Experiment gives PbO (P4/nmm) a = 3.976, c = 5.023 Å (tetragonal) and a density of 9.27 g/cm³ (red, tetragonal, high purity, occluded air removed in vacuo). Calculations on α-PbO with rev-vdW-DF2 yield a lattice parameter along the a axis of 4.033 Å, a cell length c of 5.039 Å, a theoretical density of 9.046 g/cc, an average nearest-neighbour interatomic distance of 2.341 Å and a mean layer spacing of 5.039 Å.

With DFT-r2SCAN, we obtain for phosphorus at the carbon position (PC) (next to 3 Si and 1 Ti) in TiSiC2 in R3m, no. 160 (7.14% P-doped) a lattice parameter along the a axis of 3.222 Å, a cell length c of 16.26 Å, an average nearest-neighbor distance at the 4-coordinate dopant site of 2.283 Å and a per-atom volume change ΔV/V_0 of 3.949 %.

With DFT-PBE, we obtain for CdZn3Se4 in Cm a lattice parameter along the a axis of 7.143 Å, a b of 4.128 Å, a cell length c of 13.62 Å, a theoretical density of 5.166 g/cc, an average nearest-neighbour interatomic distance of 2.505 Å and a mean interatomic distance between cadmium and its 4 nearest neighbouring atoms of 2.635 Å.

Calculations on CdYRbAs2 in Cmc2_1, no. 36 with DFT-PBEsol yield a lattice parameter along the a axis of 4.133 Å, a b of 14.98 Å, a cell length c of 8.619 Å, a theoretical density of 5.434 g/cc, an average nearest-neighbour interatomic distance of 2.885 Å and a mean interatomic distance between rubidium and its 17 nearest neighbouring atoms of 3.759 Å.

With PBE+D3(BJ), we obtain for MoZrS3Te in P3m1, no. 156 a lattice parameter along the a axis of 3.319 Å and a cell length c of 12.83 Å.

With PBE+D3(BJ), we obtain for SnCuO2 in P4mm, no. 99 a lattice parameter along the a axis of 3.861 Å and a cell length c of 4.036 Å.

Experimentally, Mn2Sb (P4/nmm) has a = 4.077, c = 6.545 Å (295 K, powder X-ray diffraction) and a density of 7 g/cm³ (tetragonal, 298 K). Calculations on Mn2Sb in P4/nmm, no. 129 with DFT-PBEsol (remark: not the ground state) yield a lattice parameter along the a axis of 3.865 Å, a cell length c of 6.222 Å, a theoretical density of 8.275 g/cc, an average nearest-neighbour interatomic distance of 2.615 Å and a shortest interatomic contact of 2.597 Å.

With DFT-PBE, we obtain for In substituting for Ca in Lu2CaS4 in I41/amd (1 in 4) a lattice parameter along the a axis of 8.019 Å, a cell length c of 11.26 Å, an average nearest-neighbor distance at the 4-coordinate dopant site of 2.674 Å and a per-atom volume change ΔV/V_0 of -0.406 %.

With DFT-r2SCAN, we obtain for Zn substituting for Al (next to 9 Al and 3 Nb) in NbMoAl10 in R-3 (10% Zn) a lattice parameter along the a axis of 4.964 Å, a cell length c of 26.19 Å, an average nearest-neighbor distance at the 12-coordinate dopant site of 2.798 Å and a per-atom volume change ΔV/V_0 of -0.063 %.

In the lab, Cu2HgSiTe4 (I-42m) shows a = 6.092, c = 11.831 Å (tetragonal). With DFT-r2SCAN, we obtain for stannite Cu2HgSiTe4 in I-42m a lattice parameter along the a axis of 6.156 Å and a cell length c of 11.83 Å.

With DFT-PBE, we obtain for Ba2ZnAsBi in Ima2, no. 46 a lattice parameter along the a axis of 6.932 Å, a b of 7.161 Å, a cell length c of 14.04 Å, a theoretical density of 5.946 g/cc, an average nearest-neighbour interatomic distance of 2.970 Å and a mean interatomic distance between arsenic and its 2 nearest neighbouring atoms of 2.612 Å.

When GaTeCl (Pnnm) is measured, a = 5.852, b = 14.466, c = 4.082 Å (diffraction, on the paper's own axes). Calculations on GaTeCl in Pnnm with PBE+D3(BJ) yield a lattice parameter along the a axis of 5.822 Å, a b of 14.22 Å and a cell length c of 4.096 Å.